MnAu4 (I4/m): calculated and measured properties

### Density
| source | value | notes |
|---|---|---|
| GGA-PBEsol | 17.11 g/cm³ | calculated |
| r²SCAN | 16.42 g/cm³ | calculated |
| GGA-PBE | 16.18 g/cm³ | calculated |
| expt. | 16.7 g/cm³ | ordered tetragonal |

### Net moment
| source | value | notes |
|---|---|---|
| BEEF-vdW | 0.854 μB/atom | calculated |
| GGA-PBEsol | 0.814 μB/atom | calculated |
| PBEsol+SOC | 0.824 μB/atom | calculated |
| SCAN | 0.858 μB/atom | calculated |
| WC | 0.828 μB/atom | calculated |
| AM05 | 0.829 μB/atom | calculated |
| r2SCAN+rVV10 | 0.865 μB/atom | calculated |
| r²SCAN | 0.87 μB/atom | calculated |
| HSE | 0.897 μB/atom | calculated |
| LDA (VWN) | 0.816 μB/atom | calculated |
| GGA-PBE | 0.832 μB/atom | calculated |
| HISS | 0.911 μB/atom | calculated |
| r2SCAN+SOC | 0.867 μB/atom | calculated |
| LDA | 0.805 μB/atom | calculated |
| expt. | 0.82 μB/atom | at 4 K, by SQUID magnetometry, on a polycrystal |
| expt. | 0.83 μB | saturation moment per atom, Ni4Mo type, extrapolated to 0 K |

### Lattice constant a
| source | value | notes |
|---|---|---|
| GGA-PBE | 6.56 Å | calculated |
| r²SCAN | 6.521 Å | calculated |
| GGA-PBEsol | 6.429 Å | calculated |
| expt. | 6.459 Å | tetragonal Ni4Mo-type, X-ray diffraction |
| expt. | 6.446 Å | Ni4Mo type, ordered, X-ray powder diffraction |
| expt. | 6.45 Å | D1a |

### Lattice constant c
| source | value | notes |
|---|---|---|
| GGA-PBE | 4.016 Å | calculated |
| r²SCAN | 4.007 Å | calculated |
| GGA-PBEsol | 3.958 Å | calculated |
| expt. | 4.04 Å | Ni4Mo type, ordered, X-ray powder diffraction |